[DFT-r2SCAN] Y₂HfO₅ (Cmcm, no. 63): E_f = -3.82 eV atom⁻¹
[r²SCAN+U] NiAsO₃ (P3̄1m, no. 162), temperature: 300 (remark: without scattering by spins): phonon thermal conductivity κ_ph in the direction where it is highest, from the Boltzmann equation with r2SCAN+U at 300 K = 21.24 W/(m·K), r2SCAN+U BTE mean phonon thermal conductivity at 300 K neglecting phonon-isotope scattering = 19.24 W/(m·K), r2SCAN+U phonon thermal conductivity in the a direction at 300 K from Boltzmann transport theory = 21.24 W/(m·K), κ_lat,b (300 K, BTE, r²SCAN+U) = 21.24 W/(m·K), phonon thermal conductivity in the c direction at 300 K from the BTE with r2SCAN+U force constants = 14.75 W/(m·K)
[DFT-r2SCAN] Mg₂Au (P4/mmm, no. 123): magnetic moment = 0.00 μ_B/atom
[r²SCAN+rVV10] Hf₂Zn (I4/mmm, no. 139), (100) surface: E_vac − E_F = 3.75 eV
[revTPSS] Ta₂Mo (I4/mmm, no. 139): magnetic moment = 0.00 μ_B/atom
[PBEsol, with HSE06's band energies] rock-salt BaO (Fm-3m): relative contribution of acoustic phonons to the resistivity for conduction electrons, to the nearest 5 per cent = 5 %, electron momentum relaxation time = 13 fs, μ_e (best axis, full e–ph matrix elements) = 45 cm²/Vs, abs(S) at n_e = 10¹⁸ cm⁻³ (same model) = 460 μV K⁻¹, m*_DOS (electrons, HSE06 bands) = 1.16 m_e, percentage of hole resistivity due to acoustic phonon scattering (rounded to the nearest 5%) = 5 %
[DFT-r2SCAN] Pt₇In (Fm3̄m, no. 225): intrinsic coherence length ξ_0 from r²SCAN = 809 nm, clean-limit London penetration depth (r2SCAN) = 40 nm, λ⟨ω²⟩ (r2SCAN) = 63 meV², logarithmic average phonon frequency ω_log in r2SCAN = 10.1 meV
[PBEsol, with HSE06's band energies] chalcopyrite CuAlSe₂: relative contribution of acoustic phonons to the resistivity for conduction electrons, to the nearest 5 per cent = 0.00 %, electron momentum relaxation time = 100 fs, μ_e (best axis, full e–ph matrix elements) = 1100 cm²/Vs, abs(S) at n_e = 10¹⁸ cm⁻³ (same model) = 230 μV K⁻¹, m*_DOS (electrons, HSE06 bands) = 0.16 m_e, basal-plane electron mobility (tetragonal, trigonal or hexagonal crystal) = 1000 cm²/Vs
[r²SCAN+U] CaLaFeSbO6 (P1): minimum optical phonon frequency at q = 0 = 85 cm-1
[DFT-r2SCAN] La₂Au₃Al₄Ge (P4̄m2, no. 115): V/N = 20.7 Å^3/atom
[DFT-HSE06] TlSnI₃ (Cmcm, no. 63): theoretical band gap = 2.15 eV
[DFT-HSE06] MnGa₂Se₄ (I4̄2m, no. 121): theoretical band gap = 1.92 eV [experiment: MnGa2Se4 (I-4): band gap = 2.5 eV (single crystal, 298 K, optical absorption edge)]
[DFT-r2SCAN] defect chalcopyrite ZnGa₂Te₄: lattice thermal conductivity along the a axis at 300 K from the Boltzmann transport equation with r2SCAN = 5.43 W/(m·K), BTE-calculated b-direction phonon thermal conductivity κ_ph at 300 K in r2SCAN = 5.43 W/(m·K), c-axis phonon thermal conductivity κ_ph at T = 300 K (Boltzmann transport equation, r²SCAN meta-GGA) = 6.28 W/(m·K), phonon mean free path at which the normalized cumulative κ_L reaches 0.5 (BTE with r2SCAN, T = 300 K) = 99.3 nm, κ_L (avg., isotopically pure, 300 K, r2SCAN-BTE) = 5.85 W/(m·K), four-phonon (4ph) share of scattering among the phonons responsible for heat transport at 300 K from the Peierls–Boltzmann equation in r2SCAN = 8.0 %
[DFT-HSE06] Ga₂BiAs (I4̄2d, no. 122): theoretical band gap = 0.00 eV
[DFT-HSE06] Ca₄YO(BO₃)₃ (Cm, no. 8), window: 50 90: strongest IR peak position (50–90 cm⁻¹, HSE06) = 63 cm-1, intensity of the strongest IR band between 50 and 90 cm⁻¹ (HSE06) = 10 km/mol per formula unit, volume-normalised total infrared band strength in the range 50–90 cm⁻¹ at the HSE06 level = 0.05 km/mol per Å³, intensity of the strongest IR band between 50 and 90 cm⁻¹ relative to the total intensity of the whole IR spectrum (HSE06) = 0.00 %, HSE06 maximum zone-center phonon frequency without the non-analytical term correction = 1380 cm-1
[r²SCAN+U] CeVO4F (C2/m): four-phonon scattering fraction for heat-carrying modes at 300 K from the Boltzmann transport equation with r2SCAN+U = 34.2 %
[Boltzmann equation in r²SCAN+D4] Bi(N3)3 (P-1): r2SCAN+vdW average phonon linewidth-to-frequency ratio at 300 K = 21.4 %
[BSE on r²SCAN] PNF₂ (Cmc2₁, no. 36): N K-edge linear dichroism = 4.08 Mb, BSE core-exciton binding energy of the first N K-edge peak = 1.8 eV
[r²SCAN+rVV10] AgMg₂GaS₄ (Pmn2₁, no. 31): ρ_calc = 3.35 g/cm3, energy relative to competing phases = 27 meV atom⁻¹, energy of cohesion = 3.90 eV atom⁻¹
[DFT-r2SCAN] Ba₃Lu₄O₉ (R3, no. 146): hydrostatic charge constant (d_h) = 2.7 pC/N, algebraically smallest principal piezoelectric strain constant under a polar-axis field = 0.2 pC/N, largest shear piezoelectric strain constant = 4.6 pC/N, largest squared coupling factor of the thickness-shear mode = 0.6 %, piezoelectric sensing figure of merit of a clamped film = 2.3 GV/m
[r²SCAN+rVV10] CaBi₃ (Pm3̄m, no. 221): shear modulus of elasticity = 10 GPa, Young's modulus of elasticity = 29 GPa
[DFT-r2SCAN] MgGaF₅ (C2/c, no. 15), (100) surface (remark: perhaps lowered by a distortion): γ_surf = 0.61 J m⁻²
[DFT-r2SCAN] Ti₃Mn₂Cd (P4/mmm, no. 123), (001) surface, without spin polarization: γ_surf = 1.19 J m⁻²
[DFT-HSE06] zinc-blende BeSe (F-43m): V/N = 17.1 Å^3/atom